When CsZn2SnP3 [P42/mmc] is calculated with r²SCAN, the formation energy is -0.4 eV per atom.
When Ga8Sn2O15 [C2/c, #15] is calculated with r²SCAN, the formation energy is -1.8 eV per atom.
When BaPrCuS3 [Pnma, #62] is calculated with r2SCAN+rVV10, the formation energy is -2.0 eV per atom.
When Sr2Ca4SnGeS8 [Cm, #8] is calculated with r2SCAN+rVV10, the formation energy is -1.9 eV per atom.
We ran r2SCAN+rVV10 on Ag3Ru4Te9Br [P21] and found that its formation energy is -0.3 eV per atom.
When GaMo2O6 [Pc] is calculated with r2SCAN+U, the formation energy is -2.0 eV per atom.
When Fe3Ni [R-3m, #166] is calculated with r²SCAN, the formation energy is 0.0 eV per atom.
When Ti3NbMo2C6 [C2/m, #12] is calculated with r²SCAN, the formation energy is -0.6 eV per atom.
We ran r2SCAN+rVV10 on Te3Se3 [Cm, #8] and found that its formation energy is 0.1 eV per atom.
We ran r²SCAN on Pb2MnO4 [P42/mbc, #135] and found that its formation energy is -1.6 eV per atom.
When CdAl2SnSb4 [I-4, #82] is calculated with r2SCAN+rVV10, the formation energy is -0.1 eV per atom.
When β-MoGe2 [I4/mmm] is calculated with r²SCAN, the formation energy is -0.1 eV per atom.
We ran r²SCAN on Na4ZnGa12P10 [I-43m, #217] and found that its formation energy is -0.4 eV per atom.
When FeAl(BO3)2 [R32, #155] is calculated with r2SCAN+U, the formation energy is -2.6 eV per atom.
When Sc2Te2Se [R-3m, #166] is calculated with r2SCAN+rVV10, the formation energy is -1.5 eV per atom.
We ran r²SCAN on Mg4Zr13O30 [P-1, #2] and found that its formation energy is -3.5 eV per atom.
We ran r²SCAN on Cu5Te4 [P-3m1] and found that its formation energy is -0.1 eV per atom.
When 2H ε-gallium selenide is calculated with optB86b-vdW, the formation energy is -0.6 eV per atom. Measurements on GaSe (P-6m2) find a formation enthalpy of -159 kJ/mol (298 K).
We ran r²SCAN on AlB2-type thorium disilicide and found that its formation energy is -0.6 eV per atom. Experiment gives it a formation enthalpy of -174.1 kJ/mol, or -0.6015 eV/atom (hexagonal, 298 K).
We ran r2SCAN+rVV10 on Ca2HBr2F [P42/nmc, #137] and found that its formation energy is -2.4 eV per atom.
When Li2FeInO4 [I-4m2] is calculated with r2SCAN+U, the formation energy is -2.0 eV per atom.
We ran r²SCAN on Li6Ni3In5GaO15 [C2/c, #15] and found that its formation energy is -1.8 eV per atom.
We ran r²SCAN on TiCoB [Pnma, #62] and found that its formation energy is -0.6 eV per atom.
When YMnGa [Imma] is calculated with r²SCAN, the formation energy is -0.5 eV per atom.